First-principles data

MgTcF6 (space group R-3) by MS0 (remark: doubtful: it includes the strain energy of another functional's geometry) -> formation energy -2.5 eV/atom
Zr2SiC (space group P63/mmc) by r2SCAN -> volume 16 Å³/atom
Ac2SeTeH2 (space group P-3m1), on the lattice of Ac2SeTeF2 by M06-SX -> calculated band gap 3.0 eV
PuIn3 (space group P4/mmm), +0.8% biaxial strain in the (001) plane by HSE06 (remark: not the ground state) -> calculated band gap 0.0 eV
LuRuZn4 (space group F-43m) by OFR2 (remark: doubtful: the average over energy may be far from the value at the Fermi level itself, and can even change the other way) -> density of states within about 0.2 eV of the Fermi level 0.595 states/eV per atom
ZrSi2 (space group Cmcm), at 15 GPa by rSCAN -> density of states within about 0.2 eV of the Fermi level 0.173 states/eV per atom
Pb3ZnSe2Te2 (space group Pmm2) by WC (remark: doubtful) -> mean electron effective mass 0.21 m_e
C2H6N4Se2 (space group P21/c), +1% biaxial strain in the (001) plane by LDA -> mean electron effective mass 3.24 m_e
SnGe5Se12 (space group C2), +2% uniaxial strain along [100] by r2SCAN -> calculated smallest direct gap 1.963 eV
Cs2KVBr6 (space group Fm-3m), on the lattice of Cs2KVCl6 by r2SCAN -> net magnetic moment 0.2 μB/atom
UPS (space group P4/nmm) by AM05+U+SOC -> net magnetic moment 0.5 μB/atom; vs observed: saturation moment per atom 0.3433 μB (single crystal, 20 K, vibrating-sample magnetometry)
NbCrMo2C2N2 (space group P-3m1), -1.5% uniaxial strain along [11-20] by PET-OMat-S (machine-learned potential) -> volume 10 Å³/atom